First-principles data

At the PBEsol level, hexagonal Ti₂PSn [P6₃/mmc, hexagonal] (on the lattice of Ti2BSn) shows an electronic density of states near the Fermi level (within about 0.2 eV) of 0.630 states/eV per atom. According to PBEsol, tetragonal Cu₃Al [P4/mmm, tetragonal] (-4.5% uniaxial strain along [001]) has a frequency of the lowest Γ-point optical mode (negative values denote imaginary frequencies) of 143.7 cm^-1. At the TPSS level, cubic calcium monosilicide [F4̄3m, cubic] shows an electronic density of states near the Fermi level (within about 0.2 eV) of 3.220 states/eV per atom and a mean Fermi speed of 1.358 10⁵ m/s. According to r2SCAN, monoclinic Ga₄Al₂PAs₅ [Cm, monoclinic] (+3% biaxial strain in the (100) plane, other dimensions held) has a directional harmonic mean hole mass ⟨1/mh*⟩⁻¹ of 0.166 m_e. According to PET-OMat-S (machine-learned potential), NaLiNbO2 [Cm] has an average volume per atom of 13 Å³ per atom. According to PET-OMAD-S (machine-learned potential), tetragonal germanium [I4/mmm, tetragonal] has a compression modulus of 57 GPa. Measurements on Ge (Fd-3m) find a bulk modulus of 77.2 GPa. At the SevenNet-l3i5+D3(BJ) (machine-learned potential) level, hexagonal HfSiC₂ [P6₃mc, hexagonal] shows a ΔHf of 0.0 eV per atom. According to revTPSS, tetragonal Ta₂Be [I4/mcm, tetragonal] (remark: doubtful: it includes the strain energy of another functional's geometry) has a ΔHf of -0.2 eV per atom. At the TPSS level, 1T-palladium diselenide [P3̄m1, trigonal] shows an electronic density of states near the Fermi level (within about 0.2 eV) of 0.414 states/eV per atom and a mean Fermi speed of 5.203 10⁵ m/s. At the PET-OMat-S+D3(BJ) (machine-learned potential) level, monoclinic NbTi₂VO₈ [Cm, monoclinic] shows a frequency of the lowest Γ-point optical mode (negative values denote imaginary frequencies) of 106.2 cm^-1. At the vdW-DF-C09 level, rhombohedral In₄Ga₃As₇ [R3m, rhombohedral] (remark: doubtful: it includes the strain energy of another functional's geometry) shows a ΔHf of -0.2 eV per atom. At the revPBE level, tetragonal NaMnAs [P4/nmm, tetragonal] shows a ΔHf of -0.4 eV per atom. According to LDA, CaNb2O6 [Pbcn] (+0.75% biaxial strain in the (001) plane) (remark: doubtful) has an electron effective mass m* of 4.00 m_e. According to PBE, tetragonal Hf₉Co₂As₄ [P4/mbm, tetragonal] has a net magnetic moment μ of 0.0 μ_B/atom. According to r2SCAN, cubic Cs₂PbF₆ [Fm3̄m, cubic] (at 0.5 GPa) has a computed lowest direct band-gap energy E_dir of 4.490 eV. According to PBE, tetragonal ScPb₂SbO₆ [P4/mmm, tetragonal] (at 4 GPa) has an a-axis length of 5.733 Å, a lattice parameter c of 4.083 Å, a theoretical density of 8.378 g/cc, an average nearest-neighbor distance of 2.164 Å, a d_min(Sb–first shell) of 1.957 Å and a longest Sb–neighbour distance in the first coordination sphere of 2.041 Å. At the r2SCAN level, tetragonal HfNbC₂ [P4/mmm, tetragonal] (remark: without LO-TO splitting) shows a highest optical phonon frequency at Γ of 623 cm^-1. At the PET-OMat-S (machine-learned potential) level, tetragonal ordered Al₀.₅In₀.₅ [P4/mmm, tetragonal] (+1.5% uniaxial strain along [001]) (remark: doubtful: it relaxed to a cell whose proportions differ from the given one's by over 8%; without LO-TO splitting) shows a highest optical phonon frequency at Γ of 168 cm^-1. At the HSE03 level, rhombohedral Rb₂Cs₂PI [R3̄m, rhombohedral] (remark: doubtful: the step to a band edge, which was taken from another method's bands, may not hold here) shows a computed lowest direct band-gap energy E_dir of 0.564 eV. According to PBEsol, monoclinic ordered In₀.₈Al₀.₂P₀.₆Sb₀.₄ [Cm, monoclinic] has an average Al-site bond length (4 nearest neighbors) of 2.488 Å. According to PW91, columbium has an electronic density of states near the Fermi level (within about 0.2 eV) of 1.478 states/eV per atom and a mean Fermi speed of 5.717 10⁵ m/s. At the PBEsol level, GaAlO3 [R32] (R32 order with 75% unlike pairs) shows a theoretical density of 5.253 g/cc and an average nearest-neighbor distance of 1.897 Å. At the RPBE level, zinc-blende InSb [F-43m] (-0.8% uniaxial strain along [111]) shows an average volume per atom of 38 Å³ per atom. Experiment gives unstrained InSb (F-43m) a volume of 33.85 Å³/atom (diffraction). According to PBE+U, 8H-ZnS [P63mc] has an electron effective mass m* of 0.19 m_e. Measurements on ZnS (phase not stated) find an electron mass of 0.28 m_e (at Γ).